First-principles data

crystal, space group, system, theory, remark, computed E_gap [eV], measured
Ag24VSb7S32, Cm, -, r2SCANh, -, 1.4, -
monoclinic thorium titanate (ThTi2O6), "C2/c, #15", -, DD-r2SCANH with spin-orbit coupling, -, 5.4, -
monoclinic Bi3SbS6, "P21/m, #11", -, HSE, -, 2.0, -
monoclinic Ge2SiS6, "C2/c, #15", -, r2SCAN+rVV10, -, 2.0, -
orthorhombic Bi2InNbO7, "Pmma, #51", treated as non-magnetic, HSE, -, 3.1, "Bi2InNbO7 (Fd-3m): optical gap 2.7 eV (powder, diffuse reflectance)"
AgBiMo2O8, C2/m, -, HSE, -, 3.1, -
monoclinic K2TaNiSe4, "C2/c, #15", -, r2SCAN+rVV10, -, 0.6, -
NaCuO, I4/mmm, -, DD-r2SCANH with spin-orbit coupling, -, 3.3, -
tetragonal Mg7NbBe8Si16P32, "I-4, #82", -, HSE, -, 0.3, -
Y2Au2Sn, P42/mnm, -, r2SCAN+rVV10, -, 0.0, -
tetragonal Y3Si6N11, "P4bm, #100", -, G0W0 with spin-orbit coupling, -, 4.8, -
monoclinic RuAsTe, "P21/c, #14", -, HSE, -, 1.6, -
sinoite (disilicon dinitride oxide), -, -, HSE, -, 6.6, -
normal spinel magnesium thioindate, -, -, HSE, -, 2.8, -
Rb3Sb2Cl9, Pnma, -, HSE, -, 3.0, -
monoclinic Ba8Nb15AsO48, "Cm, #8", -, r2SCANh, -, 3.5, -
monoclinic Bi2Ge2O7, "C2/m, #12", -, DD-RSH-CAM with spin-orbit coupling, -, 3.7, -
tetragonal Al2GeTe, "I-42d, #122", -, HSEsol, -, 1.5, -
tetragonal barium squarate (BaC4O4), "I4/mcm, #140", -, G0W0 with spin-orbit coupling, -, 5.6, -
raspite (PbWO4), P21/c, -, DD-r2SCANH with spin-orbit coupling, -, 4.4, "optical gap 3.75 eV (6 K, exciton band from reflectance with Kramers-Kronig analysis)"
trigonal PtAs, "P-3m1, #164", -, GGA-PBEsol, -, 0.0, -
orthorhombic K2CuTaSe4, "Fddd, #70", -, DD-r2SCANH with spin-orbit coupling, -, 3.6, -
Mn2CoGe, Imm2, -, r²SCAN, -, 0.0, -
orthorhombic ruthenium diboride (RuB2), "Pmmn, #59", -, GGA-PBEsol, -, 0.0, "band gap 0 eV (a metal, no gap)"
tetragonal Rb2HgSnTe4, "I-42m, #121", -, HSE06+D3, -, 1.2, -
orthorhombic BaY2MgO5, "Immm, #71", -, HSE, -, 4.5, -
tetragonal Cs2BaCl4, "I-42d, #122", -, HSE, -, 6.5, -
In2SbP, I-42d, -, HSE, -, 0.8, -
hexagonal Hf3ZnC2, "P63/mmc, #194", -, r²SCAN, -, 0.0, -
tetragonal PmNiGa3, "I4mm, #107", -, r²SCAN, 4f levels left out, 0.0, -
spinel Y2MgSe4, -, -, HSE, -, 2.2, -
rhombohedral Pt15Sc16RuO56, "R-3m, #166", -, HSE, -, 2.6, -